crystal & space group & system & theory & remark & result & measured \\
\hline
tetragonal Ba$_{3}$Fe$_{2}$O$_{5}$Se & P4/mmm, No. 123 & - & PBEsol & - & density 6.253 g/cm³; mean distance to the nearest neighbour 2.290 Å; lattice constant a 3.946 Å; lattice constant c 11.64 Å; mean distance from the Se site to its 22 nearest neighbours 3.815 Å & - \\
MoGa & P4/mmm & at 3 GPa & PBEsol & - & density of states within about 0.2 eV of the Fermi level 0.904 states/eV per atom; mean Fermi velocity 5.596 10⁵ m/s & - \\
hexagonal In$_{2}$NP & P$\bar{6}$m2, No. 187 & - & rVV10 & - & lowest optical phonon at the zone centre (negative if imaginary) -185.6 cm⁻¹ & - \\
HfOS & P213 & +1.5% biaxial strain in the (001) plane & PBE0@PBE & - & theoretical band gap 4.7 eV & - \\
rhombohedral NaLiP$_{2}$F$_{12}$ & R$\bar{3}$m, No. 166 & - & PBE & - & volume 14 Å³ per atom & - \\
trigonal WReSSe$_{3}$ & P3m1, No. 156 & - & r²SCAN+rVV10 & - & magnetic moment 0.2 μB per atom & - \\
wurtzite mercury sulfide & - & -3.6% [11$\bar{2}$0] uniaxial strain, lateral dimensions fixed & Stillinger-Weber (force field) & without LO-TO splitting & highest zone-center phonon 363 cm⁻¹ & unstrained HgS (P3121): highest zone-centre phonon = 342 cm⁻¹ (Raman and infrared spectroscopy) \\
MgSiO3 & R3c & - & r2SCAN & - & electron effective mass 0.42 electron masses & - \\
rhombohedral ordered Mg$_{0.5}$Zn$_{0.5}$O & R$\bar{3}$m, No. 166 & - & r2SCAN & - & shear modulus (Hill average) 91.72 GPa; Young's modulus (Hill average) 235.0 GPa; energy relative to the Pmn21 structure -2.22 meV/atom & - \\
AgCl & - & sheet & PBEsol & - & theoretical band gap 1.9 eV & - \\
tetragonal ordered ZnSe$_{0.4}$Te$_{0.6}$ & I$\bar{4}$m2, No. 119 & +3% [001] uniaxial strain, lateral dimensions fixed & PBE & - & energy relative to the unstrained cell 4.568 meV/atom; uniaxial stress, positive in tension 1.944 GPa & - \\
rhombohedral Zr$_{3}$Si$_{3}$N$_{8}$ & R3, No. 146 & -1% axial strain in the [0001] direction & LDA & - & theoretical smallest direct gap 2.336 eV & - \\
Pb2HgSeTe2 & I4mm & - & r2SCAN & - & volume 31 Å³ per atom & - \\
rhombohedral GeSb$_{2}$S$_{2}$Te$_{2}$ & R3m, No. 160 & same cell size and shape as SnSb$_{2}$S$_{2}$Te$_{2}$ & HSE06 & doubtful: the step to a band edge, which was taken from another method's bands, may not hold here & theoretical smallest direct gap 0.231 eV & - \\
orthorhombic AuIn$_{4}$ & Ccce, No. 68 & +1% (010) biaxial strain & PET-MAD-S 1.6 (machine-learned potential) & - & energy relative to the unstrained cell 0.788 meV/atom; mean in-plane stress, positive in tension 0.488 GPa & - \\
cubic InS (indium monosulfide) & Fm$\bar{3}$m, No. 225 & - & PBE+D3(BJ) & - & density 5.513 g/cm³; mean distance to the nearest neighbour 2.807 Å; lattice constant a 5.614 Å; shortest distance from In to another atom 2.807 Å & InS (Pnnm): density = 5.18 g/cm³ \\